DFT results

[PBEsol] Mg₃MnO₄ (space group C2/m, No. 12), substitutional Al on the Mn site (Al_Mn), site fraction 1/6 (remark: doubtful: the moment doesn't fit the electron count, so bands are partly filled on this k-mesh): calculated largest spacing between adjacent energy levels near the Fermi level = 1.100 eV, calculated electronic gap between occupied and empty levels = 0.000 eV
[RPBE] wurtzite BN (101̄0), film thickness 11.0 Å: calculated energy gap = 3.9 eV [expt.: bulk BN (phase not stated): band gap 6.4 eV (300 K, indirect)]
[SevenNet-l3i5 (machine-learned potential)] TiWGe₂Si₂ (space group F222, No. 22): compression modulus = 156 GPa
[HSE06@PBE] corundum-type In₂O₃ (0001) (space group R3̄c, No. 167), film thickness 9.7 Å: calculated energy gap = 2.9 eV [expt.: bulk In2O3 (corundum type, R-3c): band gap 3.0 eV (approximate)]
[rev-vdW-DF2] SnGeSe₂ (space group Pmc2₁, No. 26), sheet, 1-layer: ⟨d_NN⟩ = 2.625 Å, distance between the outermost atomic planes = 2.702 Å, unit cell dimension a = 4.094 Å, b lattice parameter = 4.380 Å
[r2SCAN] chalcopyrite LiGaSe₂ (110), film thickness 10.4 Å: IP = 6.3 eV
[LDA] SrPtAs (space group P63/mmc), (11-20) surface, 6.3 Å film: ⟨d_NN⟩ = 2.636 Å, film thickness measured between the outermost atomic centers = 4.411 Å, shortest interatomic contact = 2.364 Å
[PBE] WCrN₂ (110) (space group I4mm, No. 107), film thickness 5.9 Å (remark: doubtful): γ_surf = 1.5 J/m2
[PBE] W2GeSiO8 (space group Pmmm): DOS within ~0.4 eV of E_F = 0.327 states/eV per atom
[PBE] MgZn₃Ge₄O₁₂ (space group C2, No. 5): average distance d_avg from Mg to the 6 nearest atoms = 2.144 Å, average distance d_avg from Zn to the 6 nearest atoms = 2.273 Å
[PBEsol] rock salt NbC (001) (space group Fm3̄m, No. 225), film thickness 9.0 Å: DOS within ~0.2 eV of E_F = 0.415 states/eV per atom
[PBE] PtSeTe (space group P3m1), (11-20) surface, 9.8 Å film (remark: doubtful: it includes the strain energy of another functional's geometry): γ_surf = 0.8 J/m2
[PBE] AuAgZn2 (space group Fm-3m): DOS within ~0.4 eV of E_F = 0.253 states/eV per atom
[PBEsol] Y₂Si₃N₄O₃ melilite: unit cell dimension a = 7.580 Å, lattice parameter c = 4.884 Å, density = 4.332 g/cc, ⟨d_NN⟩ = 1.796 Å, average distance d_avg from Y to the 9 nearest atoms = 2.537 Å [expt.: a = 7.599, c = 4.911 Å (time-of-flight neutron powder diffraction)]
[PBE+D3(BJ)] tetragonal FeTe, sheet, 3-layer-thick film: ⟨d_NN⟩ = 2.553 Å, distance between the outermost atomic planes = 16.42 Å, mean interlayer distance = 6.369 Å
[LDA] SiP (space group C2/m), sheet, 2 layers: IP = 5.5 eV
[SevenNet-l3i5 (machine-learned potential)] RbScO₂ (112̄0) (space group P6₃/mmc, No. 194), film thickness 4.9 Å: γ_surf = 0.8 J/m2
[PBEsol] Ti2NCl (space group P-3m1): cell volume per atom = 12 Å3/atom
[PBE+D3(BJ)] CuTe₂Cl (space group P2₁/c, No. 14), sheet, 2-layer-thick film: m_h* (harmonic average over directions) = 1.432 mₑ
[PET-MAD-S 1.6 (machine-learned potential)] RuCu₂Al₆ (space group P3̄m1, No. 164): enthalpy of formation = -0.3 eV per atom
[SevenNet-0 (machine-learned potential)] α-MoSi₂ (001), film thickness 11.7 Å: γ_surf = 1.2 J/m2
[HSE06@PBE] GaAlO₃ (112̄0) (space group R3c, No. 161), film thickness 7.3 Å: EA = 4.4 eV
[PBEsol] MnCoGe2 (space group P6/mmm), Pd substituting for Co, 1 in 9: DOS within ~0.4 eV of E_F = 0.628 states/eV per atom, spin polarization P close to the Fermi level = 12.70 %, M_tot per cell = 15.35 Bohr magnetons, maximum site-projected spin moment = 1.848 Bohr magnetons
[rev-vdW-DF2] ScSb₃Se₂Te₄ (space group Pm, No. 6), sheet, 2-layer-thick film: calculated energy gap = 0.3 eV